Simulation summary

Formula & Space group & System & Functional & Remark & Result & lab value \\
\hline
InSbSe$_3$ & R3m, #160 & isolated sheet, 1-layer slab & PBE+D3(BJ) & doubtful & electron affinity 4.6 eV & - \\
wurtzite InP & P63mc & (10-10) surface, 7.1 Å film & HSE06@PBE & - & computed smallest direct gap 1.904 eV & InP (P63mc): band gap 1.42 eV (nanostructure, 300 K, photoluminescence) \\
orthorhombic SiP & - & - & PBE+D3(BJ) & - & computed smallest direct gap 1.154 eV & band gap 1.71 eV \\
Ir2NiSi6 & I4/mmm & - & vdW-DF-cx & doubtful: it includes the strain energy of another functional's geometry & formation energy -0.4 eV per atom & - \\
wurtzite CdTe & P63mc & (10-10) surface, 12.1 Å film & PBE & - & surface energy 0.2 J/m² & - \\
GeSe$_2$ & - & Vac$_{\mathrm{Ge}}^{0}$ defect in a sheet, supercell of 36 atoms, under selenium-rich conditions & PBE+D3(BJ) & doubtful: it includes the strain energy of another functional's geometry & formation energy 2.2 eV & - \\
Si$_5$C$_3$Ge$_2$ & Cm, #8 & Ge$_{\mathrm{Si}}^{0}$ defect (site 1 of 5), relative to the pure elements, supercell of 30 atoms & PBE & - & formation energy 0.7 eV & - \\
AgO4I & I-42m & (100) surface, 5.2 Å film & PBEsol & - & electron affinity 6.0 eV & - \\
SnCuO$_2$ & P4mm, #99 & isolated sheet, 3L & PBE+D3(BJ) & doubtful & density of states within about 0.2 eV of the Fermi level 0.364 states/eV per atom & - \\
PtSb & - & (10-10) film, about 11 Å thick, with Sn for the outermost Sb & PBE & - & mean distance to the nearest neighbour 2.738 Å; height between the outermost atoms 9.405 Å; distance from a replaced site to the nearest atom of the rest of the film 2.798 Å & - \\
ordered CdS$_{0.4}$Se$_{0.4}$Te$_{0.2}$ & Imm2, #44 & - & PBEsol & - & formation energy -0.5 eV per atom & - \\
WMoS3Te & Pm & sheet, 1 layer & PBE0@PBE & - & computed band gap 2.8 eV & - \\